{"compound": "LaO2Rb", "space_group": "P63/mmc", "method": "GGA-PBEsol", "elastic tensor component C13 [GPa]": 30.78, "elastic tensor component C33 [GPa]": 103.5, "elastic tensor component C44 [GPa]": 18.67, "ν_VRH": 0.297, "longitudinal sound speed in the polycrystalline material [km/s]": 4.556, "v_t (polycrystal) [km/s]": 2.449}
{"compound": "AuRhTe2", "space_group": "R-3m", "method": "GGA-PBEsol", "elastic tensor component C13 [GPa]": 67.89, "elastic tensor component C33 [GPa]": 236.3, "elastic tensor component C44 [GPa]": 8.09, "free-carrier plasma energy averaged over all directions [eV]": 1.834, "ab-plane unscreened plasma frequency [eV]": 1.701, "intraband plasma energy for polarisation parallel to the c axis [eV]": 2.074}
{"compound": "Co3Ni2Pt", "space_group": "P4/mmm", "method": "GGA-PBEsol", "elastic tensor component C13 [GPa]": 185.4, "elastic tensor component C33 [GPa]": 304.1, "elastic tensor component C44 [GPa]": 160.4, "largest local spin magnetic moment μ_spin [μ_B]": 1.748, "ν_VRH": 0.285, "longitudinal sound speed in the polycrystalline material [km/s]": 5.782}
{"compound": "Al2Ga5InP8", "space_group": "R3m", "method": "GGA-PBEsol", "elastic tensor component C13 [GPa]": 41.82, "elastic tensor component C33 [GPa]": 166.6, "elastic tensor component C44 [GPa]": 41.60, "ν_VRH": 0.259, "empirically estimated Vickers hardness [GPa]": 7.150, "longitudinal sound speed in the polycrystalline material [km/s]": 6.176}
{"compound": "H2PdSr", "space_group": "R-3m", "method": "BEEF-vdW", "elastic tensor component C13 [GPa]": 22.57, "elastic tensor component C33 [GPa]": 52.54, "elastic tensor component C44 [GPa]": 7.09, "ν_VRH": 0.340, "longitudinal sound speed in the polycrystalline material [km/s]": 3.306, "v_t (polycrystal) [km/s]": 1.627}
{"compound": "Al3CoRh2", "space_group": "P4/mmm", "method": "GGA-PBEsol", "elastic tensor component C13 [GPa]": 135.6, "elastic tensor component C33 [GPa]": 351.0, "elastic tensor component C44 [GPa]": 127.7, "largest local spin magnetic moment μ_spin [μ_B]": 0.294, "ν_VRH": 0.263, "longitudinal sound speed in the polycrystalline material [km/s]": 6.851}
{"compound": "KLiNaS4V", "space_group": "I-4", "method": "GGA-PBEsol", "elastic tensor component C13 [GPa]": 17.64, "elastic tensor component C33 [GPa]": 27.45, "elastic tensor component C44 [GPa]": 8.82, "ν_VRH": 0.345, "longitudinal sound speed in the polycrystalline material [km/s]": 4.125, "v_t (polycrystal) [km/s]": 2.006}
{"compound": "NaRhS2", "space_group": "R-3m", "method": "LDA", "elastic tensor component C13 [GPa]": 48.77, "elastic tensor component C33 [GPa]": 82.47, "elastic tensor component C44 [GPa]": 32.12, "ν_VRH": 0.287, "longitudinal sound speed in the polycrystalline material [km/s]": 5.238, "v_t (polycrystal) [km/s]": 2.863}
{"compound": "ZnBeSi2As4", "space_group": "I-4", "method": "GGA-PBEsol", "elastic tensor component C13 [GPa]": 54.97, "elastic tensor component C33 [GPa]": 127.3, "elastic tensor component C44 [GPa]": 64.39, "ν_VRH": 0.234, "longitudinal sound speed in the polycrystalline material [km/s]": 5.723, "v_t (polycrystal) [km/s]": 3.374}
{"compound": "O6SnSrTe", "space_group": "P312", "method": "GGA-PBEsol", "elastic tensor component C13 [GPa]": 51.14, "elastic tensor component C33 [GPa]": 99.85, "elastic tensor component C44 [GPa]": 39.52, "ν_VRH": 0.293, "longitudinal sound speed in the polycrystalline material [km/s]": 5.337, "v_t (polycrystal) [km/s]": 2.885}
{"compound": "AlInN5Sc3", "space_group": "R3m", "method": "GGA-PBEsol", "elastic tensor component C13 [GPa]": 101.7, "elastic tensor component C33 [GPa]": 426.6, "elastic tensor component C44 [GPa]": 114.6, "ν_VRH": 0.245, "longitudinal sound speed in the polycrystalline material [km/s]": 8.556, "v_t (polycrystal) [km/s]": 4.973}
{"compound": "FrGaO2", "space_group": "I-42d", "method": "HSE", "elastic tensor component C13 [GPa]": 58.84, "elastic tensor component C33 [GPa]": 85.49, "elastic tensor component C44 [GPa]": 39.48, "ν_VRH": 0.312, "longitudinal sound speed in the polycrystalline material [km/s]": 3.956, "v_t (polycrystal) [km/s]": 2.069}
{"compound": "Al2As3Ga5P4", "space_group": "R3m", "method": "GGA-PBEsol", "elastic tensor component C13 [GPa]": 38.48, "elastic tensor component C33 [GPa]": 159.1, "elastic tensor component C44 [GPa]": 41.03, "ν_VRH": 0.252, "empirically estimated Vickers hardness [GPa]": 7.057, "longitudinal sound speed in the polycrystalline material [km/s]": 5.795}
{"compound": "B5N4Sb", "space_group": "I-4", "method": "GFN1-xTB (tight binding)", "elastic tensor component C13 [GPa]": 155.7, "elastic tensor component C33 [GPa]": 460.6, "elastic tensor component C44 [GPa]": 219.2, "ν_VRH": 0.221, "empirically estimated Vickers hardness [GPa]": 24.85, "longitudinal sound speed in the polycrystalline material [km/s]": 9.694}
{"compound": "SrCO3", "space_group": "R3m", "observed": "SrCO3 (Pnma): longitudinal speed of sound 5.3 km/s (isotropic average from Brillouin elastic constants), transverse speed of sound 2.8 km/s (isotropic average from Brillouin elastic constants)", "method": "HSE", "elastic tensor component C13 [GPa]": 29.40, "elastic tensor component C33 [GPa]": 55.86, "elastic tensor component C44 [GPa]": 22.55, "ν_VRH": 0.260, "longitudinal sound speed in the polycrystalline material [km/s]": 5.066, "v_t (polycrystal) [km/s]": 2.885}
{"compound": "AlCdLa2", "space_group": "P4/mmm", "method": "HSE", "elastic tensor component C13 [GPa]": 41.61, "elastic tensor component C33 [GPa]": 69.38, "elastic tensor component C44 [GPa]": 42.29, "ν_VRH": 0.262, "longitudinal sound speed in the polycrystalline material [km/s]": 3.768, "v_t (polycrystal) [km/s]": 2.139}